{"compound": "Zn3Mn4Sc2C3", "space_group": "No. 15", "method": "r²SCAN", "ρ × λ (worst axis) [×10⁻¹⁶ Ω m²]": 49.1}
{"compound": "PdSc3", "space_group": "No. 71", "method": "r²SCAN", "400–700 nm absorption cross section per volume of a sphere in water in the small-particle limit [μm²/μm³]": 24, "700–1350 nm absorption cross section per volume of a sphere in water in the small-particle limit [μm²/μm³]": 6.7}
{"compound": "V4Ce3SrO16", "space_group": "No. 115", "method": "r²SCAN+U", "heat of formation [eV/atom]": -3.11}
{"compound": "HgPd6Ti", "space_group": "No. 123", "method": "r²SCAN", "ρ × λ (worst axis) [×10⁻¹⁶ Ω m²]": 20.3}
{"compound": "GaAg2Mg7", "space_group": "No. 156", "method": "r²SCAN", "shortest Mg–Ag distance [Å]": 2.71, "shortest Mg–Ga distance [Å]": 2.75, "nearest-neighbour Mg–Mg distance [Å]": 2.96}
{"compound": "Zn3Rh4Mo", "space_group": "No. 123", "method": "r²SCAN", "unscreened intraband plasma energy [eV]": 3.10, "minimum unscreened ħω_p over polarizations [eV]": 2.74, "position of the lowest plasmon resonance [eV]": 13.81, "solar absorptance αs (opaque) [%]": 40, "visible transmittance T_vis at a film thickness of 10 nm [%]": 11, "width of the energy range where the principal components of Re ε differ in sign [eV]": 0.00}
{"compound": "SnCaLi", "space_group": "No. 187", "method": "r²SCAN", "electron occupation of the 5s subshell per tin atom": 1.6, "occupied Sn 5s band center relative to the Fermi level [eV]": -6.61, "electron occupation of the 5p subshell per tin atom": 4.0, "occupied Sn 5p band center relative to the Fermi level [eV]": -1.15}
{"compound": "ErCu3O8Se2Cl", "space_group": "No. 59", "method": "r²SCAN+U", "electron occupation of the 3p subshell per chlorine atom": 5.7, "mean energy of the filled chlorine 3p states measured from the valence band edge [eV]": -1.09, "electron occupation of the 2p subshell per oxygen atom": 4.9, "mean energy of the filled oxygen 2p states measured from the valence band edge [eV]": -3.76}
{"compound": "Mn5Sr5O13", "space_group": "No. 83", "method": "r²SCAN+U", "net magnetization [μ_B/atom]": 0.00}
{"compound": "InNi4La2Ge3", "space_group": "No. 115", "method": "r²SCAN", "R(450 nm) [%]": 39, "R(550 nm) [%]": 47, "R(633 nm) [%]": 50, "R(650 nm) [%]": 51}
{"compound": "ZnPt9Mo2", "space_group": "No. 123", "method": "r²SCAN", "net magnetization [μ_B/atom]": 0.22}
{"compound": "PaCdNa2Se4", "space_group": "No. 10", "method": "r²SCAN+rVV10", "energy above the ground-state hull [meV atom⁻¹]": 32, "cohesive energy per atom [eV/atom]": 3.99, "D_calc [g/cc]": 5.81, "ΔEf with SOC [eV/atom]": -1.332}
{"compound": "C24H18CuN2O8", "space_group": "P-1", "method": "r²SCAN+rVV10", "Nv at 300 K [cm⁻³]": 4.3e+20, "spacing between the uppermost valence band and the next one of like spin [eV]": 0.04, "splitting between the highest spin-up and highest spin-down valence states [eV]": 0.04}
{"compound": "ZnPt6Ca2B", "space_group": "No. 166", "method": "r²SCAN", "real part of the dielectric constant at a wavelength of 633 nm": 0.74, "imaginary permittivity ε″ at 633 nm": 20}
{"compound": "Cu4PdNb", "space_group": "No. 216", "method": "r²SCAN", "Drude plasma frequency [eV]": 3.89, "RMS Fermi velocity [×10⁵ m/s]": 3.19, "ρλ [×10⁻¹⁶ Ω m²]": 10.7}
{"compound": "Cs6H5F", "space_group": "No. 12", "method": "r²SCAN+rVV10", "shortest Cs–F distance [Å]": 3.01, "shortest Cs–H distance [Å]": 3.10}
{"compound": "Rh2V", "space_group": "No. 62", "method": "r²SCAN", "real part of the dielectric constant at a wavelength of 633 nm": 7.7, "imaginary permittivity ε″ at 633 nm": 46}
{"compound": "IrLi", "space_group": "No. 187", "method": "r²SCAN", "volume per atom [Å³ per atom]": 13.2, "experimental value": "volume 13.36 Å³/atom (diffraction)"}
{"compound": "Sn3NpLi2Se6", "space_group": "No. 12", "method": "r²SCAN+rVV10 shifted to the HSE06 gap", "long-wavelength refractive index": 3.35, "high-frequency relative permittivity": 11.2, "real part of the complex refractive index at 589 nm": 3.21, "optical birefringence (λ → ∞)": 0.237, "589 nm birefringence": 0.211, "photon energy hν at the 1 per micron onset of direct absorption [eV]": 1.23}
{"compound": "Sn2La3O", "space_group": "No. 62", "method": "r²SCAN", "K0 [GPa]": 52}
{"compound": "FeHfGe2", "space_group": "No. 129", "method": "r²SCAN", "volume per atom [Å³ per atom]": 16.3}
{"compound": "Mg2(BO3)F", "space_group": "Pnma", "method": "r²SCAN", "single-crystal elastic constant C44 [GPa]": 36.5, "single-crystal elastic constant C55 [GPa]": 82.0, "single-crystal elastic constant C66 [GPa]": 42.6}
{"compound": "Co4Yb3Ge13", "space_group": "No. 223", "method": "r²SCAN", "Yb 5d PDOS at EF (states/eV/Yb atom)": 0.26, "Yb 4f PDOS at EF (states/eV/Yb atom)": 1.08, "Co 3d PDOS at EF (states/eV/Co atom)": 0.55, "Ge 4s PDOS at EF (states/eV/Ge atom)": 0.071, "Ge 4p PDOS at EF (states/eV/Ge atom)": 0.33}
{"compound": "GaAgCaF6", "space_group": "No. 163", "method": "r²SCAN", "Eg (r2SCAN, no SOC) [eV]": 3.05}